First-principles data

SevenNet-l3i5 (machine-learned potential) gives Ba2 Cu1 F2 O2 [#139] a volume of 16.6 Å³/atom.
DFT-LDA gives Fe1 P4 Ru1 [#10] (-1% (001) biaxial strain) (remark: doubtful: the gap is so narrow that the bands may be inverted) a hole mass (harmonic mean over directions) of 0.372 m_e.
r2SCAN meta-GGA gives As4 B3 Ga2 N1 [#160] a volume of 15.7 Å³/atom.
vdW-DF2 gives ZrNi2In5 [I4/mmm] a volume of 21.3 Å³/atom.
HSE06+D3 predicts that Nb2Te9 [C2/c] has a calculated band gap of 0.96 eV.
HISS gives Xe [Fm-3m] a calculated band gap of 7.86 eV. As measured, Xe (solid, Fm-3m) has a band gap of 9.28 eV (exciton absorption spectrum).
PET-OMat-S (machine-learned potential) predicts that CoPd6Al [P4/mmm] (remark: not the ground state) has a bulk modulus of 159 GPa.
MACE-MPA-0 (machine-learned potential) gives rock-salt NbC [Fm-3m] (+1.6% biaxial strain in the (110) plane) a volume of 11.6 Å³/atom. When unstrained NbC (Fm-3m) is measured, the volume is 11.16 Å³/atom (diffraction).
r2SCAN meta-GGA gives CrS₂ (chromium disulfide) [#227] (remark: doubtful: it includes the strain energy of another functional's geometry) an energy relative to the octahedral (1T) structure of 21.76 meV/atom.
PBEsol+DMFT gives S8 Ti1 V1 Zr2 [#164] a largest lasting moment of a d shell in the paramagnet of 0.930 μB, a largest instantaneous moment of a d shell of 1.900 μB and a mass enhancement of the quasiparticles of 1.848.
r2SCAN meta-GGA predicts that Cs6 F2 O8 S1 Te1 [#216] (-1.5% (111) biaxial strain) has a volume of 24.4 Å³/atom.
DFT (PBEsol) predicts that Au4 Pd5 [#12] has a volume of 15.6 Å³/atom.
HSE06 hybrid DFT gives Ag1 La1 O8 S1 Se1 [#156] (+1.2% (0001) biaxial strain) a calculated band gap of 4.83 eV.
PBEsol+DMFT gives Ba2 Fe3 O9 Sr1 [#164] a largest lasting moment of a d shell in the paramagnet of 3.820 μB and a largest instantaneous moment of a d shell of 3.974 μB.
DFT (PBEsol) gives Hf (hafnium metal) [#223] a density of states within about 0.2 eV of the Fermi level of 2.223 states/eV per atom.
r²SCAN+rVV10 gives an isolated sheet of S1 Se1 Zr1 a calculated band gap of 1.17 eV.
EAM (force field) predicts that Ta12 Ti1 W2 Zr1 [#202] (+1% uniaxial deformation along [110]) has an energy relative to the unstrained cell of 0.710 meV/atom and a uniaxial stress, positive in tension of 1.207 GPa.
r2SCAN meta-GGA gives FeSbO₄ (iron(III) antimonate) [#109] (spin-paired calculation) a density of states within about 0.4 eV of the Fermi level of 0.519 states/eV per atom.
r²SCAN+D3(BJ) predicts that Hf3 S7 Se1 Zr1 [#156] has an energy of formation of -1.85 eV/atom.
PBEsol+U predicts that BiY2FeO6 [R3] (remark: not the ground state) has a net moment of 0.50 μB/atom.
PET-OMat-S (machine-learned potential) predicts that P4 Pb2 Si1 Sn1 [#82] (remark: without LO-TO splitting) has a top optical phonon of 454 cm-1.
DFT (PBEsol) predicts that Li2 Sn2 Te3 [#14] has a density of 5.346 g/cm³, a mean distance to the nearest neighbour of 2.796 Å, a lattice constant a of 6.703 Å, a lattice constant b of 8.867 Å, a lattice constant c of 7.527 Å and a β of the conventional cell of 118.3 °.
rev-vdW-DF2 predicts that Mo1 W1 [#227] has a density of states within about 0.2 eV of the Fermi level of 0.548 states/eV per atom, a shear modulus (Hill average) of 137.4 GPa, a Young's modulus (Hill average) of 355.9 GPa, an elastic constant C11 of 504.5 GPa, an elastic constant C12 of 181.9 GPa and an elastic constant C44 of 123.4 GPa.
optB86b-vdW predicts that Fe1 V3 [#223] (remark: doubtful: it includes the strain energy of another functional's geometry) has an energy of formation of -0.20 eV/atom.